Calculated properties

1. WC-type NbN (space group P-6m2), at 8 GPa: PBE volume 10.7 Å³/atom [measured: NbN (P-6m2) at ambient pressure: volume 10.44 Å³/atom (diffraction)]
2. hafnium niobium oxide (HfNb3O8) (space group Immm), at a pressure of 6 GPa: r2SCAN density of states within about 0.4 eV of the Fermi level 0.416 states/eV per atom
3. Hf3TiO8 (space group Pm-3m): PBE+U computed band gap 2.21 eV
4. tantalum bismuth iodide (TaBiI) (space group P3m1): PET-MAD-S 1.6 (machine-learned potential) (remark: doubtful: it includes the strain energy of another functional's geometry) formation energy 0.11 eV/atom
5. PbCdSSe (space group P3m1), +1% uniaxial strain along [11-20]: SCAN (remark: doubtful) electron effective mass 0.28 m_e
6. AlB2-type TaB2 (space group P6/mmm): PET-OMat-S (machine-learned potential) lowest optical phonon at the zone centre (negative if imaginary) 394.4 cm⁻¹
7. Mn4InAlC2 (space group P-6m2): PBEsol formation energy -0.12 eV/atom
8. GeSiO4 (space group Cc): PBE formation energy -2.11 eV/atom
9. aluminum indium phosphide (Al3InP4) (space group P-43m), P-42m-type ordering: MACE-MPA-0 (machine-learned potential) volume 22.1 Å³/atom
10. Sc5InN6 (space group P2/m), +1% uniaxial strain along [010]: PBEsol0 computed band gap 2.18 eV
11. α-aluminum trihydride, +1% [0001] uniaxial strain: r2SCAN electron effective mass 0.33 m_e
12. hafnium disilicide (space group Immm): LDA formation energy -0.43 eV/atom
13. MnS2 (space group Pnnm), +4.5% biaxial strain in the (001) plane: PBE volume 15.2 Å³/atom [measured: unstrained MnS2 (Pa-3): volume 18.76 Å³/atom (diffraction)]
14. PbTi2GeO6 (space group P4mm): LDA (remark: doubtful: it includes the strain energy of another functional's geometry) formation energy -2.55 eV/atom
15. GeSc2SeTe3 (space group Imm2): PBE hole mass (harmonic mean over directions) 0.458 m_e
16. lithium bismuthate (space group R-3c): PBE electron effective mass 0.54 m_e